At the r2SCAN level, VAg4Au4 [I4/mmm, no. 139] shows a magnetic moment of 0.0 μB/atom.
According to r2SCAN, LaCu2Sn2 [P4/nmm, no. 129] has a magnetic moment of 0.0 μB/atom.
According to DD-r²SCANH with spin-orbit coupling, c-Zr3N4 has an excess of the least direct gap over the band gap by DD-r2SCANH of 0.00 eV.
At the r2SCAN level, GeSi2N4 [P21/m, no. 11] shows a magnetic moment of 0.0 μB/atom.
According to HSE06, Tl3PbNbO5 [Cm, no. 8] has a calculated least direct gap of 2.75 eV, a calculated band gap with spin-orbit coupling of 2.28 eV, a density of 9.09 g/cm³ and an energy above competing phases of 40 meV/atom.
At the r²SCAN, quasi-harmonic to first order level, Cs2NaFeF6 [Fm-3m, no. 225] shows a mean linear thermal expansion at 300 K by r2SCAN of 30.5 10⁻⁶/K, a mean Grüneisen parameter at 300 K by r2SCAN of 1.65 and a thermal pressure coefficient at 300 K by r2SCAN of 3.69 MPa/K.
At the LDA level, the (110) surface of Sc6Mg2Zn [I4/mmm] shows a work function of 3.5 eV.
At the PBEsol level, Ti5ZnB3N2 [Cmcm, no. 63] shows a calculated band gap of 0.0 eV.
At the r²SCAN, with independent particles level, HgSn2Ge4SiAs2 [I-4m2, no. 119] shows a film's extinction coefficient k at 365 nm of 2.30 and a film's refractive index n at 365 nm of 3.80.
According to r²SCAN+rVV10, ordered Cs2Si2Te1.5Se3.5 [Cc, no. 9] has a density of 4.01 g/cm³, an energy above competing phases of 2 meV/atom and a cohesive energy of 3.60 eV/atom.
According to G0W0@r²SCAN, LiAl2PS2 [I-4m2] (start: r²SCAN) has a least direct gap by G0W0 from r2SCAN of 4.02 eV and an excess of the least direct gap over the band gap by G0W0 from r2SCAN of 0.13 eV.
According to r²SCAN+rVV10, PtIn [Pm-3m, no. 221] has a bulk modulus of 169 GPa.
According to HSEsol, CsCuZnTiS4 [P2, no. 3] (remark: without LO-TO splitting) has a highest zone-center phonon of 442 cm-1.
According to PBEsol, MnCoB2 [Pmn21, no. 31] has a formation energy of -0.5 eV/atom.
According to r²SCAN+rVV10, CdGa2SnAs4 [I-42m, no. 121] has a calculated band gap of 0.3 eV.
According to PBEsol, Ca2Pt3In [R-3m, no. 166] has a magnetic moment of 0.0 μB/atom.
According to phonons alone in r²SCAN, at 300 K, SrAl3Si [I4mm] (spin-orbit: if heavy) has a phonon-limited resistivity at 300 K in r2SCAN, with any correction for spin-orbit coupling of 20.87 μΩ cm and a mean free path of electrons at 300 K in r2SCAN, with any correction for spin-orbit coupling of 8.0 nm.
According to r2SCAN, CaYIr4 [F-43m] has a magnetic moment of 0.0 μB/atom.
At the r²SCAN+rVV10 level, the Rh2IrTe3 (10-13) surface [P63/mmc, no. 194] shows a work function of 4.7 eV.
According to HSE06+D3, MgAl2S4 [R-3m, no. 166] has a calculated least direct gap of 3.36 eV, a density of 2.48 g/cm³ and an energy above competing phases of 60 meV/atom. Experimentally, MgAl2S4 (Pnma) has a band gap of 4.14 eV (single crystal, 300 K, optical energy gap).
At the HSE06 level, Ca2Mo3O8 [P63mc, no. 186] shows a magnetic moment of 0.0 μB/atom.
According to r²SCANh, BeCN2 [I-4m2, no. 119] has a calculated least direct gap of 5.41 eV, a density of 2.16 g/cm³ and an energy above competing phases of 67 meV/atom.
At the r2SCAN level, Y4Rh3 [I-43d, no. 220] shows a density of 7.00 g/cm³, an energy above competing phases of 51 meV/atom, a cohesive energy of 5.43 eV/atom and a states at Fermi level of 0.59 per eV per atom.
According to r²SCAN with the coupling to phonons, Mg2Zn3Ga [P63/mmc, no. 194] has a Sommerfeld coefficient γ in r2SCAN of 4.52 mJ/(mol K²).
According to HSE06, Zr3WS8 [P312, no. 149] (carriers: holes) (remark: or more) has a hole mass in HSE06, in the heaviest direction of 50 mₑ.
At the Meep, on r²SCAN level, Nb17V6Tc8O16 [P4/mmm, no. 123] shows a wire-grid extinction ratio at 365 nm of 36.0 dB and a wire-grid transmittance at 365 nm of 66 %.
At the r2SCAN level, PtZn4 [Im-3m, no. 229] shows a magnetic moment of 0.0 μB/atom.
At the r²SCAN+U level, β-V2O5 shows a calculated band gap of 1.9 eV. When V2O5 (phase not stated) is measured, the optical gap is 2.2 eV (undoped).
At the r²SCAN+rVV10 level, GeSiTe3 [C2, no. 5] (temperature: 300) shows a lattice thermal conductivity along c at 300 K by the Boltzmann equation in r2SCAN of 0.53 W/(m K).
At the r²SCAN+rVV10 level, Cu2Ge3As2Te2 [Cmc21, no. 36] shows a width of the hyperbolic range of photon energy of 0.00 eV, a chroma C* of 5, a lightness L* of 71, a redness a* of 1, a yellowness b* of 4 and a share of sunlight that a flat surface absorbs of 57 %.
According to AMSET without the carriers' screening of phonons (r²SCAN's bands fitted to HSE06's, with spin-orbit coupling), stannite Cu2ZnSiTe4 (temperature: 600, bands: hse06, carriers: electrons, doping: 19) has a rate at which polar phonons scatter electrons in the pure crystal at 600 K of 25.9 per ps and a Seebeck coefficient with 10¹⁹ electrons per cm³ at 600 K by AMSET of -288 μV/K.
According to r²SCANh, Ge4SiO4Te2S4 [I-4, no. 82] has a calculated least direct gap of 3.19 eV, a density of 2.99 g/cm³ and an energy above competing phases of 57 meV/atom.